Calculations on Nd₂FeCoO₆ (P4/mmm) (under an applied pressure of 10 GPa) with PBEsol yield a largest spin moment on one atom of 2.907 μB.
With GAM, we obtain for Lu₂NiO₄ (Fmmm) a largest spin moment on one atom of 1.253 μB.
Calculations on hexagonal perovskite cesium vanadium trichloride with HSE12s yield a largest spin moment on one atom of 2.690 μB. Experiment gives it an ordered moment of 1.9 μB (CsNiCl3 type, single crystal, for V, extrapolated to 0 K).
Calculations on Ba₂UMnS₆ (Fm3̄m) (uniaxial [110] strain of +1.5%, laterally clamped) with HISS yield a largest spin moment on one atom of 4.169 μB.
Calculations on CrPdAu₆ (C2/m) with r2SCAN (remark: doubtful) yield a largest spin moment on one atom of 3.915 μB.
With HSE06, we obtain for paramelaconite (Cu₄O₃) (-0.75% [100] uniaxial strain) a largest spin moment on one atom of 0.726 μB. Measurements on unstrained Cu4O3 (I41/amd) find an ordered moment of 0.46 μB (single crystal, for Cu, single-crystal neutron diffraction).
Calculations on GdCuOSe (P4/nmm) with HSE06 yield a largest spin moment on one atom of 6.849 μB.
With HSE06, we obtain for Bi₂Mo₂O₇ (Fd3̄m) a largest spin moment on one atom of 1.795 μB.
With HSE06, we obtain for AgMnInTe₃ (Cm) (120° spin spiral) a largest spin moment on one atom of 4.380 μB and an energy relative to the parallel start of -36.47 meV per Mn atom.
Calculations on Nb₂Fe₃Ni (R3̄m) (120° magnetic order) with PBEsol yield a largest spin moment on one atom of 0.727 μB and an energy relative to the parallel start of 82.42 meV per Fe atom.
Calculations on C₁₀H₂₄Cu₂N₄O₈ (P1̄) (under an applied pressure of 1 GPa) with HISS (remark: not the ground state) yield a largest spin moment on one atom of 0.749 μB.
Calculations on SrCo₂O₃ (Cmmm) (sheared by +2.25% between the [001] and [010] axes) with HSE03 (remark: doubtful) yield a largest spin moment on one atom of 1.711 μB.
Calculations on manganese tribromide (MnBr₃) (R3̄) (FM state) with HSE06 yield a largest spin moment on one atom of 4.077 μB.
With PBEsol, we obtain for VGaF₃ (Pm3̄m) (biaxially strained by +1% in the (001) plane) a largest spin moment on one atom of 2.237 μB, an energy relative to the unstrained cell of 1.544 meV/atom and a mean in-plane stress, positive in tension of 1.806 GPa.
Calculations on CsFeO₂ (Fd3̄m) with r2SCAN+rVV10 (remark: not the ground state) yield a largest spin moment on one atom of 3.869 μB. As measured, CsFeO2 (Pbca) has an ordered moment of 3.9 μB (for Fe, neutron powder diffraction).
With HSE06, we obtain for Magnéli phase V₉O₁₇ (remark: doubtful: the cells may differ in a second way, such as a distortion that only some of them made, so their differences needn't come from the stated change) a largest spin moment on one atom of 1.390 μB.
With HSE06, we obtain for Mg₂NiO₃ (P3̄m1) a largest spin moment on one atom of 1.694 μB.
With HSE06, we obtain for pyrochlore Y₂V₂O₇ (under an applied pressure of 6 GPa) a largest spin moment on one atom of 0.994 μB.
Calculations on ZrMnO₄ (P2₁/c) with WC yield a largest spin moment on one atom of 2.645 μB.
With OFR2, we obtain for PbVS₃ (Cmc2₁) a largest spin moment on one atom of 0.958 μB.
Calculations on CrAs2 (Pnn2) (at 10 GPa) with PBEsol yield a largest spin moment on one atom of 1.835 μB.
With r2SCAN, we obtain for Rh2O3(II)-type Fe2O3 (Pbcn) (-0.75% biaxial strain in the (100) plane) a largest spin moment on one atom of 4.177 μB, an energy relative to the unstrained cell of 1.118 meV/atom and a mean in-plane stress, positive in tension of -2.269 GPa. When unstrained Fe2O3 (α, R-3c) is measured, the ordered moment is 4.9 μB (for Fe, 4.2 K).
With r2SCAN, we obtain for Mn₂Mo₃Pt₂Ni₃ (P4/mmm) (biaxially strained by +2% in the (110) plane) (remark: doubtful) a largest spin moment on one atom of 3.948 μB and a mean in-plane stress, positive in tension of 4.588 GPa.
With PBEsol, we obtain for In₃Na₂TiO₆ (C2/m) (remark: doubtful: the result may have an error that comes from the set-up or the analysis) a largest spin moment on one atom of 0.527 μB.